Simulation summary

Ac2SeTeH2 [P-3m1]; DFT (r2SCAN) (remark: doubtful); hole eff. mass (directional harmonic avg.): 1.065 m_0
Ruddlesden-Popper Sr2TiO4 [I4/mmm], +1.5% biaxial strain in the (001) plane, other dimensions held; DFT (LDA); theoretical energy gap: 1.88 eV [experiment: Sr2TiO4 (I4/mmm): optical gap = 3.46 eV (from a Tauc plot for an indirect gap, at an unstated temperature, by diffuse reflectance, on a powder)]
half-Heusler zirconium nickel tin [F4̄3m]; DFT (r2SCAN); K0: 132 GPa
In₃Al₂N₅ (indium aluminum nitride) [C2/m]; DFT (r2SCAN); average volume per atom: 11.0 Å3/atom
Fe-Ga-Tl compound Fe₆GaTl [P4/mmm]; DFT-PBEsol; lattice parameter along the a axis: 3.743 angstrom; c: 7.214 angstrom; crystallographic density Dx: 10.01 g/cm³; average nearest-neighbor distance ⟨dNN⟩: 2.549 angstrom; minimum distance from Tl to its nearest neighbors: 2.646 angstrom; distance from Tl to its farthest first-shell neighbor: 2.684 angstrom
Y₄CGa₂ [I4/mmm]; SevenNet-l3i5 (machine-learned potential) (remark: doubtful: it relaxed to a cell whose proportions differ from the given one's by over 8%; without LO-TO splitting); highest-frequency Γ mode without LO–TO splitting: 405 cm^-1
silver dicyanamide [Pnma], under biaxial strain of -3% in the (001) plane; DFT (r2SCAN); distance from Ag to its farthest first-shell neighbor: 2.069 angstrom; εzz (z normal to the (001) plane): 4.485 %
KNiO₆I [P312], uniaxial [0001] strain of -1.2%; hybrid DFT (HSE06); theoretical direct band gap: 3.258 eV; median ħω of optical transitions: 6.442 eV; elastic strain energy: 0.522 meV/atom; uniaxial tensile stress (negative in compression): -0.680 GPa
CaWS₄ (calcium tungsten sulfide) [P2/c]; mBEEF; hole eff. mass (directional harmonic avg.): 0.676 m_0
WMo₂S₃Se₃ [Cm]; r2SCAN+D3(BJ) (remark: doubtful); electron band mass: 0.67 m_0
TlGaCl₆ (thallium gallium chloride) [C2]; DFT (LDA); E_f: -1.10 eV per atom
tetrafluorobenzene [P2₁/c]; DFT (LDA) (remark: doubtful); hole eff. mass (directional harmonic avg.): 2.370 m_0
La2Mo2C3 [C2/m], +1.5% biaxial strain in the (100) plane; DFT-PBEsol (remark: doubtful: the average over energy may be far from the value at the Fermi level itself, and can even change the other way); density of states within about 0.2 eV of the Fermi energy: 0.406 states/eV per atom
ZrMoSi (zirconium molybdenum silicide) [I4/mmm]; DFT (LDA); density of states within about 0.2 eV of the Fermi energy: 0.566 states/eV per atom
HgCd₃TeSe₃ [R3m]; DFT-PBEsol; E_f: -0.42 eV per atom
tetragonal zircon BiVO4 [I41/amd], -2.4% biaxial strain in the (001) plane; mBJ+SOC; theoretical direct band gap: 2.623 eV
Sc₅GaN₆ (scandium gallium nitride) [C2/m]; hybrid DFT (HSE06) (remark: doubtful); electron band mass: 0.31 m_0
CoAg3Al3 [R3m]; EAM (force field); average volume per atom: 16.0 Å3/atom
Cd6SnSiNF [F-43m]; PET-MAD-S 1.6 (machine-learned potential); average volume per atom: 20.0 Å3/atom
HgMg₃Se₃Te [P3m1]; DFT (LDA) (remark: doubtful: the gap is so narrow that the bands may be inverted); electron band mass: 0.07 m_0
TaMo₂B₂ (tantalum molybdenum boride) [P4/mbm], under biaxial strain of +1.6% in the (001) plane; HISS; density of states within about 0.2 eV of the Fermi energy: 0.380 states/eV per atom; average in-plane stress (tensile positive): 10.79 GPa
Cr2TaMoC4 [Pmm2], Pmm2 order with 22% unlike pairs; PET-OMat-S (machine-learned potential); average volume per atom: 9.6 Å3/atom
MnFe3 [Fm-3m]; DFT-PBEsol; average volume per atom: 10.7 Å3/atom
Yb₃Ag₂HgGe₃ (ytterbium silver mercury germanide) [Amm2]; DFT-PBEsol; average volume per atom: 20.4 Å3/atom